First-principles data

We ran RPBE on C15 ZrFe2 (space group Fd-3m) and found that its elastic constant C33 is 212 GPa, its elastic constant C44 is 83.3 GPa and its elastic constant C66 is 83.3 GPa.
When antifluorite Na2S is calculated with LAK, the elastic constant C33 is 61.9 GPa, the elastic constant C44 is 22.6 GPa and the elastic constant C66 is 22.6 GPa. When it is measured, the C44 is 21.3 GPa (antifluorite).
We ran B3LYP on hematite (Fe2O3) and found that its elastic constant C33 is 308 GPa, its elastic constant C44 is 75.6 GPa and its elastic constant C66 is 92.8 GPa. Experiment gives it a C33 of 299.2 GPa (single crystal, 298 K, ultrasonic), a C44 of 85.3 GPa (hematite, single crystal, natural crystal, slightly imperfect) and a C66 of 93.5 GPa (hematite, single crystal).
When α-Sn is calculated with rVV10, the elastic constant C33 is 52.2 GPa, the elastic constant C44 is 23.3 GPa and the elastic constant C66 is 23.3 GPa. In the lab, Sn (Fd-3m) shows a C44 of 36.2 GPa (gray tin).
We ran r2SCAN+rVV10 on hcp Tc and found that its elastic constant C33 is 589 GPa, its elastic constant C44 is 119 GPa and its elastic constant C66 is 129 GPa.
We ran GGA-PBE on NdScO3 (space group Pnma) and found that its elastic constant C33 is 273 GPa, its elastic constant C44 is 82.3 GPa and its elastic constant C66 is 97.9 GPa.
When orthorhombic perovskite NaMnF3 is calculated with HSE, the elastic constant C33 is 95.5 GPa, the elastic constant C44 is 23.1 GPa and the elastic constant C66 is 27.1 GPa.
When BaMgF4 (space group No. 36) is calculated with HSE, the elastic constant C33 is 99.5 GPa, the elastic constant C44 is 22.0 GPa and the elastic constant C66 is 30.9 GPa.
We ran r2SCANh on KF (space group Fm-3m) and found that its elastic constant C33 is 78.3 GPa, its elastic constant C44 is 12.5 GPa and its elastic constant C66 is 12.5 GPa. Experimentally, KF (Fm-3m) has a C44 of 12.5 GPa (cubic, single crystal, 298 K).
When epsilon-FeSi is calculated with r2SCAN+D3, the elastic constant C33 is 468 GPa, the elastic constant C44 is 186 GPa and the elastic constant C66 is 186 GPa. When it is measured, the C44 is 125.2 GPa (single crystal, 300 K).
We ran GGA-PBE on cubanite (CuFe2S3) (space group No. 62) and found that its elastic constant C33 is 95.7 GPa, its elastic constant C44 is 25.1 GPa and its elastic constant C66 is 17.5 GPa.
When TiFe (space group Pm-3m) is calculated with rVV10, the elastic constant C33 is 385 GPa, the elastic constant C44 is 79.6 GPa and the elastic constant C66 is 79.6 GPa. In the lab, TiFe (Pm-3m) shows a C44 of 74.9 GPa (B2 (CsCl type), ultrasonic resonance and velocity).
We ran vdW-DF-cx on CsH2PO4 (space group No. 11) and found that its elastic constant C33 is 36.8 GPa, its elastic constant C44 is 10.5 GPa and its elastic constant C66 is 8.5 GPa.
When tetragonal LiYF4 is calculated with r²SCAN, the elastic constant C33 is 173 GPa, the elastic constant C44 is 41.8 GPa and the elastic constant C66 is 23.1 GPa. Experimentally, it has a C33 of 156 GPa (ultrasonic), a C44 of 40.6 GPa (ultrasonic) and a C66 of 17.7 GPa (ultrasonic).
We ran PBE+D3 on NH4Cl (space group No. 215) and found that its elastic constant C33 is 48.4 GPa, its elastic constant C44 is 14.4 GPa and its elastic constant C66 is 14.4 GPa.
When huntite-type YAl3(BO3)4 is calculated with r²SCAN, the elastic constant C33 is 275 GPa, the elastic constant C44 is 75.4 GPa and the elastic constant C66 is 103 GPa. As measured, it has a C33 of 270.9 GPa (295 K, ultrasonic pulse-echo) and a C44 of 74.9 GPa (295 K, ultrasonic pulse-echo).
When K2Cd(CN)4 (space group Fd-3m) is calculated with vdW-DF2, the elastic constant C33 is 21.7 GPa, the elastic constant C44 is 2.0 GPa and the elastic constant C66 is 2.0 GPa.
When YbAs (space group Fm-3m) is calculated with vdW-DF2, the elastic constant C33 is 116 GPa, the elastic constant C44 is 16.7 GPa and the elastic constant C66 is 16.7 GPa. Experimentally, it has a C44 of 47 GPa (NaCl structure, single crystal, Brillouin scattering).
When trippkeite (CuAs2O4) is calculated with MS2, the elastic constant C33 is 153 GPa, the elastic constant C44 is 12.6 GPa and the elastic constant C66 is 19.3 GPa.
We ran rVV10 on Li2GeO3 (space group Cmc21) and found that its elastic constant C33 is 135 GPa, its elastic constant C44 is 48.6 GPa and its elastic constant C66 is 35.9 GPa.
When Zn4Si2O7(OH)2·H2O (space group Imm2) is calculated with RPBE, the elastic constant C33 is 109 GPa, the elastic constant C44 is 17.5 GPa and the elastic constant C66 is 24.3 GPa.
When gamma′-Ni3Al (space group No. 221) is calculated with r²SCAN, the elastic constant C33 is 276 GPa, the elastic constant C44 is 154 GPa and the elastic constant C66 is 154 GPa. Measurements on it find a C44 of 125 GPa (L1_2, single crystal, 298 K).
We ran r2SCAN+rVV10 on alpha-quartz-type GaAsO4 (space group P3121) and found that its elastic constant C33 is 109 GPa, its elastic constant C44 is 27.3 GPa and its elastic constant C66 is 15.8 GPa. Experiment gives GaAsO4 (P3121) a C33 of 103.5 GPa (single crystal, Brillouin spectroscopy), a C44 of 30.7 GPa (single crystal, Brillouin spectroscopy) and a C66 of 19.12 GPa (single crystal, Brillouin spectroscopy).
When C15 CaAl2 is calculated with r²SCAN, the elastic constant C33 is 125 GPa, the elastic constant C44 is 45.2 GPa and the elastic constant C66 is 45.2 GPa.